Computed values

With HSE06+D3(BJ), we obtain for a Pb-for-Sn substitution in titanium tin tantalum selenide (TiSnTaSe6) (P3m1, No. 156) (site fraction 1/4) a density of states within about 0.4 eV of the Fermi energy of 0.223 states/eV per atom.

Calculations on a Cl-for-Te substitution in potassium gold telluride (KAuTe) (P6_3/mmc, No. 194) (site fraction 1/8) with DFT-r2SCAN yield a unit cell dimension a of 4.787 angstrom, a c of 9.516 angstrom, an average distance from the impurity site to the 3 nearest atoms of 3.202 angstrom and a relative change in mean atomic volume of 0.228 %.

With DFT-PBEsol, we obtain for CrRh2Te4 (C2/m) a formation energy per atom of -0.30 eV/atom.

Calculations on a (0001) film of intermetallic Cr2Mn (slab thickness ca. 12 Å, Miller indices {111} in the underlying cubic lattice, V substitution at the outermost Cr positions) with MS1 yield a density of states within about 0.2 eV of the Fermi energy of 0.910 states/eV per atom.

Calculations on a Zn-for-Cu substitution in intermetallic Co4NiCu (P-6, No. 174) (site fraction 1/6) with DFT-PBEsol yield a unit cell dimension a of 4.262 angstrom, a c of 4.027 angstrom, an average distance from the impurity site to the 12 nearest atoms of 2.475 angstrom and a relative change in mean atomic volume of 0.292 %.

Calculations on a Cr-for-Al substitution in B20 PtAl (site fraction 1/16) with HLE17 yield a density of states within about 0.4 eV of the Fermi energy of 0.299 states/eV per atom, a spin polarization near the Fermi level of 11.42 %, a total spin magnetic moment of the cell of 3.58 Bohr magnetons and a maximum local spin moment of 3.927 Bohr magnetons.

Calculations on magnesium lanthanum nitride (MgLa2N2) (I4/mmm, No. 139) with DFT-PBEsol yield a C33 of 133.3 GPa, a C44 of 63.55 GPa, a Voigt-Reuss-Hill Poisson ratio ν_VRH of 0.245, a longitudinal sound speed in the polycrystalline material of 5.386 km/s, a transverse acoustic velocity v_T in polycrystalline form of 3.128 km/s and a θ_D from the mean sound velocity of 388.0 K.

Calculations on a neutral Zn-site vacancy (4-fold site) in intermetallic CaPd2Zn2 (I4/mmm, No. 139) (periodic cell with 30 atoms) with DFT-r2SCAN yield an average outward displacement of the defect's nearest neighbors of -0.060 angstrom and a maximum atomic displacement in the host lattice of 0.069 angstrom.

With DFT-PBEsol, we obtain for a (110)-oriented surface of molybdenum nickel phosphide (MoNiP) (Pnma, No. 62) (film thickness 9.2 Å) a work function of 4.56 eV.

With DFT-r2SCAN, we obtain for a neutral Cd-site vacancy (site 2 of 3) in magnesium cadmium telluride (MgCd5Te6) (P-4m2, No. 115) (periodic cell with 24 atoms) (remark: doubtful) a total spin magnetic moment of the cell of 0.295 Bohr magnetons and a maximum local spin moment of 0.085 Bohr magnetons.

Calculations on a Ge-for-Ga substitution (site 4 of 4) in gallium sulfide (Ga2S3) (Cm, No. 8) (site fraction 1/12) with mBEEF (remark: doubtful: it includes the strain energy of another functional's geometry) yield a substitutional energy of 2.27 eV.

Calculations on LuB2C2 (P4/mbm) with DFT-PBEsol yield an average volume per atom of 9.5 Å^3/atom. In the lab, it shows a volume of 9.76 Å³/atom (diffraction).

With DFT-r2SCAN, we obtain for the (11-20) surface of Ge5SSe3Te (R3m) (5.9 Å film) a CBM depth below vacuum of 4.28 eV.

Calculations on K2Ir2TeSe3 (Cm, No. 8) with MACE-MPA-0 (machine-learned potential) yield a Hill-averaged shear modulus G_H of 26.21 GPa, a polycrystalline Young's modulus (Hill) of 67.35 GPa, a highest Γ-point phonon frequency of the simulation cell of 193.3 cm⁻¹, an enthalpy of mixing ΔH_mix from the R-3m end members KIrTe2 and KIrSe2 of 15.70 meV atom⁻¹, a Voigt-Reuss-Hill Poisson ratio ν_VRH of 0.285 and a longitudinal sound speed in the polycrystalline material of 3.543 km/s.

With vdW-DF3-opt1, we obtain for BaSF (C2/m, No. 12) a theoretical E_g^dir of 2.435 eV. In the lab, it shows a band gap of 2.7 eV (optical reflectance).

With PET-OMat-S (machine-learned potential), we obtain for intermetallic LaPd (P2_1/m, No. 11) an average volume per atom of 25.9 Å^3/atom.